First-principles data

HSE06 run on LaYAuZn (F-43m) finished: V/N = 25.2 Å3/atom
HSE06 run on La5Te (P4/mmm), on the lattice of Y5Te finished: DOS near E_F (about ±0.2 eV) = 0.849 states/eV per atom
HISS run on Ag2PbGeCl6 (R3) finished: calculated energy band gap = 4.71 eV
PET-MAD-S 1.6 (machine-learned potential) run on Ti2Pb (Cmcm) (remark: doubtful: it relaxed to a cell whose proportions differ from the given one's by over 8%) finished: Voigt–Reuss–Hill shear modulus = 42.48 GPa, modulus of elasticity (Hill average) = 110.6 GPa, Poisson's ratio (Hill) = 0.302, polycrystalline P-wave velocity = 4.135 km/s, transverse wave speed c_T in a polycrystalline solid = 2.204 km/s, Debye temperature Θ_D from the average sound velocity = 273.9 K
PBEsol run on Sr2NiCuAs2 (P-6m2) (remark: doubtful) finished: phonon resistivity ρ_ph parallel to c at T = 300 K = 619.8 μΩ·cm
optB88-vdW run on LaHI2 (R3m) finished: heat of formation = -1.64 eV/atom
SOGGA run on Ag2RbPS4 (I-42m) finished: calculated E_g^dir = 1.628 eV
HISS run on KRb2Cu3As2 (R-3m) finished: hole effective mass (harmonic mean over directions) = 0.972 m_e, Voigt–Reuss–Hill shear modulus = 7.47 GPa, modulus of elasticity (Hill average) = 20.23 GPa, second-order elastic constant C11 = 37.03 GPa, second-order elastic constant C12 = 11.20 GPa, second-order elastic constant C13 = 17.53 GPa
PET-OMat-S (machine-learned potential) run on Ga3AlSbAs3 (Pm) finished: V/N = 25.2 Å3/atom
HSE06 run on NiAlP (F-43m) finished: lowest optical phonon frequency at Γ (imaginary shown as negative) = 266.7 cm-1
PBEsol run on InAl2P2As (I-4m2), -2.4% uniaxial strain along [110] finished: V/N = 22.6 Å3/atom
r²SCAN run on La2CuAsS5 (Ima2) finished: calculated energy band gap = 1.61 eV
SevenNet-0 (machine-learned potential) run on Gd3CsNa2S6 (C2/m) finished: heat of formation = -1.79 eV/atom
GFN1-xTB (tight binding) run on In4P2AsSb (P3m1) finished: V/N = 28.6 Å3/atom
r²SCAN run on CdZn3Pb2O8 (R-3m) finished: V/N = 12.8 Å3/atom
RPA@r2SCAN run on TiSiO4 (titanium orthosilicate) (I-4m2) finished: heat of formation = -2.96 eV/atom
LDA run on Mg3N2 (trimagnesium dinitride) (P63/mmc), -0.75% biaxial strain in the (0001) plane (remark: without LO-TO splitting) finished: highest Γ-point phonon frequency = 685 cm-1
r²SCAN run on SnN2 (Pa-3) (remark: doubtful) finished: heat of formation = 0.35 eV/atom
LDA run on Sr2CdI6 (P-31m), at 1.5 GPa (remark: without LO-TO splitting) finished: highest Γ-point phonon frequency = 161 cm-1
PBEsol run on AgH3N3C3O3Cl (R3m) finished: lowest optical phonon frequency at Γ (imaginary shown as negative) = 24.95 cm-1, mean electronic dielectric constant ε_∞ = 2.836, static refractive index n(0) averaged over directions = 1.684, birefringence Δn (n_e − n_o) = -0.265
LDA run on B7P2As3Sb2 (R3m), +3.6% biaxial strain in the (11-20) plane, other dimensions held finished: calculated energy band gap = 0.25 eV
mTASK run on monoclinic RbCN (Cc) finished: hole effective mass (harmonic mean over directions) = 3.051 m_e
rVV10 run on NO2 (P-1), at 4 GPa finished: V/N = 10.9 Å3/atom [observed: NO2 (P21/c) at ambient pressure: volume 13.54 Å³/atom (228 K, diffraction)]
PBEsol run on Ca3Zn2Ga (P4/mmm), -0.5% biaxial strain in the (100) plane finished: DOS near E_F (about ±0.2 eV) = 0.521 states/eV per atom, E_strain = 0.278 meV per atom, mean in-plane stress σ_∥ (positive = tensile) = -0.333 GPa